PBEsol gives HgTi3N2 in P63/mmc, hexagonal a modulus of rigidity of 111 GPa and a Young's modulus E of 278 GPa.

r²SCAN+rVV10 gives CaP3 in C2/m, monoclinic a ρ of 2.77 g/cm3, an energy relative to competing phases of -34 meV atom⁻¹, a crystal binding energy relative to isolated atoms of 3.98 eV per atom and a DOS at E_F of 0.02 per eV per atom.

r2SCAN gives the (103) face of NdZrIr in P4/nmm, tetragonal an electron work function of 3.02 eV.

r2SCAN predicts that the (210) surface of B2 IrAl in Pm-3m has a surface formation energy of 2.38 J m-2.

r²SCAN+rVV10 gives the (110) face of KNaTiO3 in C2/c, monoclinic a χ (semilocal DFT) of 0.01 eV and a semilocal ionization energy of 4.18 eV.

PBEsol gives La3Co in Pnma, orthorhombic an average volume per atom of 27.5 A^3/atom.

r2SCAN gives Y3RhGa3 in Cmcm a ρ of 6.43 g/cm3, an energy relative to competing phases of 68 meV atom⁻¹, a crystal binding energy relative to isolated atoms of 4.53 eV per atom and a DOS at E_F of 0.63 per eV per atom.

HSE06 predicts that Ba5Sb2O2 in Pnma has an E_form of -1.86 eV per atom.

HSE06+D3 predicts that Pb23ZnO24 in Amm2, orthorhombic has an E_form of -1.05 eV per atom.

r2SCAN predicts that the (100) face of Zr3Cu2Zn in Fd-3m, cubic has a surface formation energy of 1.83 J m-2.

PBEsol predicts that Zr5N2 in C2/c, monoclinic has a modulus of rigidity of 75 GPa and a Young's modulus E of 194 GPa.

r2SCAN predicts that MgIrGa in I212121, orthorhombic has an average volume per atom of 15.9 A^3/atom.

r2SCAN predicts that RbGeIO6 in P312 has an E_form of -1.15 eV per atom.

r²SCAN+rVV10 gives Sc3AlO6 in R-3, rhombohedral an elongation of the equilibrium crystal shape of 1, a flatness of the minimum-surface-energy crystal shape of 1.01, an average surface energy of the equilibrium crystal shape of 1.767 J m-2, a formation energy of a 5 nm nanoparticle of -3.625 eV per atom and a sphericity Ψ of the equilibrium particle shape of 0.94.

r²SCAN+rVV10 predicts that Ba4TiAs4 in P-43n, cubic has an incompressibility of 42 GPa.

PBEsol gives TiTa14W in Cmmm, orthorhombic a ρ of 16.46 g/cm3, an energy relative to competing phases of 13 meV atom⁻¹ and a DOS at E_F of 1.31 per eV per atom.

r2SCAN predicts that the (10-14) face of Hf4N3 in R-3m, rhombohedral has an electron work function of 3.26 eV.

HSE06 gives CaHf4N6 in C2/m, monoclinic a theoretical minimum direct band gap of 2.71 eV and a theoretical band gap including spin-orbit coupling of 2.58 eV.

r2SCAN gives PdCu5Ga2 in Pbam, orthorhombic a ρ of 9.29 g/cm3, an energy relative to competing phases of 34 meV atom⁻¹, a crystal binding energy relative to isolated atoms of 3.84 eV per atom and a DOS at E_F of 0.32 per eV per atom.

r2SCAN predicts that SmCoAsO in P4/nmm, tetragonal (remark: 4f moments left out; the magnetic order is undecided) has a net magnetic moment μ of 0.14 μB/atom.

r2SCAN predicts that CaAg2Bi2 in P4/nmm, tetragonal has an E_form of -0.27 eV per atom.

r2SCAN predicts that Sc3AgS in Pnma, orthorhombic has an incompressibility of 81 GPa.

r²SCAN+rVV10 predicts that TbBr3 in P63/mmc, hexagonal has an average volume per atom of 37.6 A^3/atom.

G0W0 with the Wannier-Mott model (from r²SCAN) predicts that Ba2In2O5 in Ima2, orthorhombic (remark: with the binding by the Wannier-Mott model) has a theoretical G0W0+BSE optical gap of 2.41 eV and a lowest direct excitonic transition energy from G₀W₀ and the Bethe–Salpeter equation of 2.42 eV. Experimentally, it has an optical gap of 2.94 eV (at an unstated temperature, by diffuse reflectance spectroscopy, on a polycrystal).